YGa (Cmcm) / PET-MAD-S 1.6 (machine-learned potential) / cell volume per atom 24.0 Å^3/atom; vs expt.: volume 23.79 Å³/atom (diffraction)
Au2HgSiSSe3 (Cm) / r2SCAN / cell volume per atom 25.4 Å^3/atom
TaIrCoAl (P4mm) / PBEsol / cell volume per atom 13.5 Å^3/atom
Ga3NAs2 (I-4m2) / r2SCAN / cell volume per atom 18.4 Å^3/atom
cadmium mercury magnesium sulfide Cd2HgMg2S5 (R3m) / HISS / cell volume per atom 24.1 Å^3/atom
NaAgCdGeSe4 (I-4), +0.5% uniaxial strain along [100] / r2SCAN / cell volume per atom 27.5 Å^3/atom
L12 Pt3In (Pm-3m), +1.6% biaxial strain in the (111) plane / PBEsol / cell volume per atom 16.2 Å^3/atom; vs expt.: unstrained Pt3In (Pm-3m): volume 15.86 Å³/atom (diffraction)
indium gallium aluminum nitride InGaAl3N5 (Imm2) / PBEsol / cell volume per atom 11.6 Å^3/atom
Na5Li3S4 (Pm) / PBEsol / cell volume per atom 18.7 Å^3/atom
barium calcium oxide Ba4CaO5 (I4/m) / vdW-DF3-opt2 / cell volume per atom 19.8 Å^3/atom
Ba2ZnTe2F2 (P-4m2) / r2SCAN / cell volume per atom 26.8 Å^3/atom
CuIn2PSe2 (I-4m2), at 4 GPa / BLYP+SOC / cell volume per atom 25.5 Å^3/atom
scandium yttrium nitride ScYN2 (Pmmn) / PBEsol / cell volume per atom 12.7 Å^3/atom
BaPtInSn2 intermetallic (Imm2) / PBEsol / cell volume per atom 26.3 Å^3/atom
Rb2AgCl7 (I4/mmm) / PET-MAD-S 1.6+D3(BJ) (machine-learned potential) / cell volume per atom 29.4 Å^3/atom
MgSiAsP (I212121) / r2SCAN / cell volume per atom 22.1 Å^3/atom
Ta4Nb3Ti (P4/mmm) / r2SCAN / cell volume per atom 17.9 Å^3/atom
CaAuCd3 (I4mm) / PET-OMat-S (machine-learned potential) / cell volume per atom 25.0 Å^3/atom
double perovskite MgLa2GeO6, +2% uniaxial strain along [11-20] / r2SCAN / cell volume per atom 11.8 Å^3/atom
10H-carborundum (P3m1), at 4 GPa / PET-MAD-S 1.6 (machine-learned potential) / cell volume per atom 10.2 Å^3/atom; vs expt.: SiC (P3m1) at ambient pressure: volume 10.34 Å³/atom (diffraction)
Heusler MnPd2In, +0.75% biaxial strain in the (001) plane / MACE-MPA-0 (machine-learned potential) / cell volume per atom 16.5 Å^3/atom
In5NP3As (Imm2) / PET-OMAD-S (machine-learned potential) / cell volume per atom 23.6 Å^3/atom
LiNi2AsP (Cmcm) / PBEsol / cell volume per atom 13.8 Å^3/atom
Ca2AuCu intermetallic (P4/mmm) / HISS+SOC / cell volume per atom 24.0 Å^3/atom
RbMgAs (P4/nmm) / PBEsol+D3 / cell volume per atom 27.4 Å^3/atom
strontium copper zinc nitride Sr2CuZnN (P4/mmm) / vdW-DF3-opt2 / cell volume per atom 21.3 Å^3/atom
BaSrCa2As2O (I4mm) / PBEsol / cell volume per atom 25.1 Å^3/atom
tellurium(IV) oxide (Fdd2) / rMS-RPBEl / cell volume per atom 17.7 Å^3/atom; vs expt.: TeO2 (P41212): volume 14.66 Å³/atom (diffraction)
scandium lithium copper oxide Sc2LiCuO4 (R-3m), 1 + 1 superlattice / r2SCAN / cell volume per atom 12.7 Å^3/atom
magnesium zinc phosphide Mg2ZnP2 (P3m1) / PET-OMAD-S (machine-learned potential) / cell volume per atom 18.0 Å^3/atom
In6PAs5 (C222) / r2SCAN / cell volume per atom 28.0 Å^3/atom
potassium rhodium phosphide KRh2P2 (I4/mmm) / r2SCAN / cell volume per atom 20.0 Å^3/atom; vs expt.: volume 19.59 Å³/atom (diffraction)